{"formula": "Ba2ZrTiO6", "sg": "Amm2", "case": "on the lattice of Pb2ZrTiO6", "xc": "DFT (LDA)", "calculated E_gap [eV]": 2.76, "experiment": "unstrained Ba2ZrTiO6 (alloy, Pm-3m): band gap = 3.3 eV (diffuse reflectance)"}
{"formula": "tetragonal Cd₇S₅Se₂", "sg": "I4̄m2", "xc": "rSCAN", "calculated E_gap [eV]": 1.33}
{"formula": "monoclinic AgH₄GaO₄", "sg": "P2/m", "xc": "PBEsol+D3", "calculated E_gap [eV]": 0.85}
{"formula": "BaFCl", "sg": "P4/nmm", "xc": "PBEsol+D3(BJ)", "calculated E_gap [eV]": 5.17}
{"formula": "trigonal La₂YAl₃O₉", "sg": "P3̄m1", "case": "+0.8% [112̄0] uniaxial strain", "xc": "PBE0@PBE", "calculated E_gap [eV]": 5.60}
{"formula": "orthorhombic NiCdO₄", "sg": "Imma", "case": "under an applied pressure of 9 GPa", "xc": "DFT-PBEsol", "calculated E_gap [eV]": 0.00}
{"formula": "orthorhombic Pb₈S₂Se₃Te₃", "sg": "Pmm2", "case": "+1% [001] uniaxial strain", "xc": "HSE06@PBE", "calculated E_gap [eV]": 0.81}
{"formula": "SnSi11", "sg": "Cm", "xc": "GFN1-xTB (tight binding)", "calculated E_gap [eV]": 0.38}
{"formula": "Cd2SSe", "sg": "R3m", "xc": "PBE0@PBE", "calculated E_gap [eV]": 2.30}
{"formula": "triclinic MgTiS₃", "sg": "P1", "case": "shear strain of +2.25% between the [100] and [010] directions", "xc": "DFT-HSE06", "remark": "doubtful: the differences between the cells may be largely numerical noise or rounding", "calculated E_gap [eV]": 0.95}
{"formula": "InGaSe₂", "case": "2D slab, biaxially strained in plane by +1.5%", "xc": "HSE06+D3(BJ)", "calculated E_gap [eV]": 2.27}
{"formula": "L21 TiFe₂Sn", "case": "shear strain of +2.25% between the [001] and [110] directions", "xc": "DFT (LDA)", "calculated E_gap [eV]": 0.00}
{"formula": "Ba2TiSnO6", "sg": "Amm2", "xc": "HSEsol", "calculated E_gap [eV]": 3.71}
{"formula": "tetragonal Na₂SrV₄O₁₂", "sg": "P4/nbm", "xc": "DFT-PBEsol", "calculated E_gap [eV]": 2.99}
{"formula": "monoclinic Zn₂As₃I", "sg": "C2/c", "case": "+1.5% [010] uniaxial strain", "xc": "DFT-PBE", "calculated E_gap [eV]": 0.91}
{"formula": "monoclinic GeSi₂", "sg": "C2/m", "xc": "HSEsol", "calculated E_gap [eV]": 1.00}
{"formula": "trigonal Sn₄Ge₂Se₃Te₃", "sg": "P3m1", "xc": "HSEsol", "remark": "doubtful: the gap is so narrow that the bands may be crossed or inverted", "calculated E_gap [eV]": 0.13}
{"formula": "Zn2STe", "sg": "P3m1", "xc": "DFT-PBEsol", "calculated E_gap [eV]": 0.25, "experiment": "ZnS0.5Te0.5 (alloy): band gap = 2.36 eV"}
{"formula": "rhombohedral CdCuS₂", "sg": "R3m", "xc": "DFT-PBE", "calculated E_gap [eV]": 0.00}
{"formula": "cubic SnSe", "sg": "Fm3̄m", "case": "fixed PbSe cell", "xc": "AM05", "calculated E_gap [eV]": 0.00, "experiment": "unstrained SnSe (Pnma): band gap = 0.9 eV (indirect)"}
{"formula": "Ti2InN", "sg": "P63/mmc", "xc": "DFT-r2SCAN", "calculated E_gap [eV]": 0.00, "experiment": "band gap = 0 eV (Cr2AlC type, a metal, no gap)"}
{"formula": "trigonal BaSr₂Hf₃O₉", "sg": "P3̄m1", "xc": "DFT-HSE06", "calculated E_gap [eV]": 5.24}
{"formula": "RuCo2Ni2Si10", "sg": "R3m", "case": "+3% uniaxial strain along [1-100], other dimensions held", "xc": "DFT-PBEsol", "calculated E_gap [eV]": 0.00}
{"formula": "tetragonal CdBeTiPb₂", "sg": "P4/nmm", "xc": "WC", "calculated E_gap [eV]": 0.00}